Sr3MoN4 (Pbca): calculated and measured properties

Volume. Calculations give 18.46 Å³/atom with r2SCAN meta-GGA and 18.41 Å³/atom with HSE06 hybrid DFT. In the lab it is 18.28 Å³/atom (diffraction).